First-principles data

formula & symmetry & system & theory & remark & result & experiment \\
\hline
TiS2Br2 & C2/m & - & rev-vdW-DF2 & doubtful & electron effective mass 1.87 m_e & - \\
CuNb$_2$Sb$_3$ & P$\bar{4}$m2 & - & optB88-vdW & - & density of states within about 0.2 eV of the Fermi level 0.597 states/eV per atom; shear modulus (Hill average) 69.99 GPa; Young's modulus (Hill average) 174.7 GPa; elastic constant C11 181.2 GPa; elastic constant C12 92.07 GPa; elastic constant C13 71.17 GPa & - \\
CaCoF$_5$ & C2/m & -3% isotropic strain within the (001) plane & HSE06 & - & volume 13.9 Å³/atom & - \\
B2 VRu & - & uniaxial [111] strain of +2.4% & r2SCAN & - & density of states within about 0.2 eV of the Fermi level 1.584 states/eV per atom; mean Fermi velocity 3.122 10⁵ m/s; energy relative to the unstrained cell 6.240 meV/atom; uniaxial stress, positive in tension 6.160 GPa & - \\
IrNiP & P4/nmm & - & WC & doubtful: it includes the strain energy of another functional's geometry & formation energy -0.44 eV/atom & - \\
Cr$_3$NbHf$_2$N$_6$ & P3m1 & under 7.5 GPa & HSEsol & - & calculated band gap 0.00 eV & - \\
NbRu$_3$ & I4/mmm & uniaxial [001] strain of -3.6% & r2SCAN & - & lattice constant a 3.914 Å; lattice constant c 7.550 Å; density 11.38 g/cm³; mean distance to the nearest neighbour 2.719 Å; shortest distance from Nb to its first shell of neighbours 2.719 Å; longest distance from Nb to its first shell of neighbours 2.767 Å & - \\
Mo$_2$SSe$_3$ & P3m1 & - & rev-vdW-DF2 & - & volume 19.8 Å³/atom & - \\
Sr$_2$Ni$_3$ & P$\bar{3}$m1 & - & r2SCAN & - & bulk modulus 41 GPa & - \\
Ta$_2$Sn$_3$SSe$_9$ & P3m1 & - & r2SCAN+rVV10 & - & volume 24.4 Å³/atom & - \\
Hg$_2$PbBi$_5$ & Cm & - & PET-OMAD-S (machine-learned potential) & - & volume 29.1 Å³/atom & - \\
Cs2KIrO6 & Fm-3m & - & TASK & doubtful & hole mass (harmonic mean over directions) 6.200 m_e & - \\
CaI2 & Pnma & - & HSEsol+SOC & - & shear modulus (Hill average) 6.28 GPa; Young's modulus (Hill average) 16.09 GPa; Poisson's ratio (Hill average) 0.280; longitudinal speed of sound in a polycrystal 2.271 km/s; transverse speed of sound in a polycrystal 1.255 km/s; elastic Debye temperature 120.9 K & - \\
Ba$_2$Ag$_4$InGe$_3$ & P$\bar{4}$m2 & in the Ba$_2$Ag$_4$InSn$_3$ lattice & PBEsol & - & calculated band gap 0.00 eV & - \\
C4H5N3O2 & P1 & at 3 GPa & r2SCAN+D3(BJ) & - & volume 8.1 Å³/atom & C4H5N3O2 (P1) at ambient pressure: volume = 9.69 Å³/atom (105 K, diffraction) \\
FeIrN4 & P21212 & - & OFR2 & doubtful: it includes the strain energy of another functional's geometry & formation energy 0.06 eV/atom & - \\
WMo$_6$ & C2/m & +1.6% isotropic strain within the (001) plane & r2SCAN & - & volume 16.0 Å³/atom & - \\
Zr$_8$Ir$_5$RhMn$_2$ & Cm & - & HSE06 & - & magnetic moment 0.42 μB/atom & - \\
MnFe$_2$PtNi$_2$ & Pmmm & - & r2SCAN & - & density of states within about 0.2 eV of the Fermi level 0.640 states/eV per atom; spin polarisation near the Fermi level -55.58 %; largest spin moment on one atom 3.586 μB & - \\
WMo$_3$VC$_5$ & Amm2 & - & PET-OMat-S (machine-learned potential) & without LO-TO splitting & highest zone-center phonon 657 cm-1 & - \\
ScNi$_4$In & F$\bar{4}$3m & - & HSE06 & - & density of states within about 0.2 eV of the Fermi level 0.517 states/eV per atom & - \\
Pr$_2$Zr$_2$O$_5$S$_2$ & I4/mmm & under 7.5 GPa & PBEsol & - & largest spin moment on one atom 1.882 μB & - \\
PS$_2$ & C2/m & - & r2SCAN+D3(BJ) & - & calculated band gap 0.87 eV & - \\
Sr$_4$TiCoO$_8$ & Cmmm & under 12 GPa & r2SCAN & doubtful: the run may have ended in a false, metastable or unconverged electronic or spin state & lattice constant a 5.254 Å; lattice constant b 12.30 Å; lattice constant c 5.253 Å; shortest distance from Co to its first shell of neighbours 1.817 Å; longest distance from Co to its first shell of neighbours 1.928 Å & - \\
NbVO5 & P4/nmm & on the lattice of NbPO5 & HSE06 & - & calculated band gap 3.13 eV & - \\
C10H2I2O2S2 & P21/c & at 1.5 GPa & CHGNet 0.3.0+D3(BJ) (machine-learned potential) & doubtful: it relaxed to a cell whose proportions differ from the given one's by over 8% & volume 13.7 Å³/atom & C10H2I2O2S2 (P21/c) at ambient pressure: volume = 16.37 Å³/atom (93 K, diffraction) \\
WSe$_3$ (tungsten triselenide) & C2/m & - & PBEsol & - & density of states within about 0.4 eV of the Fermi level 0.555 states/eV per atom & - \\
LaPtGaN & P4/nmm & - & MN12-L & - & calculated band gap 0.00 eV & - \\
SrCu$_2$SiS$_4$ & P$\bar{4}$2c & under 6 GPa & r2SCAN & - & hole mass (harmonic mean over directions) 1.355 m_e & - \\
inverse perovskite Ti$_3$AlN & - & uniaxial [001] strain of +3.6%, laterally clamped & r2SCAN & - & energy relative to the unstrained cell 7.450 meV/atom; uniaxial stress, positive in tension 5.257 GPa & - \\
Nb$_3$VPt$_8$ & Immm & - & HSE06 & - & density of states within about 0.4 eV of the Fermi level 0.348 states/eV per atom & - \\
CoNi$_5$Si$_3$ & I$\bar{4}$m2 & in the CoPt$_5$Si$_3$ lattice & HSE12s & - & density of states within about 0.2 eV of the Fermi level 0.249 states/eV per atom & - \\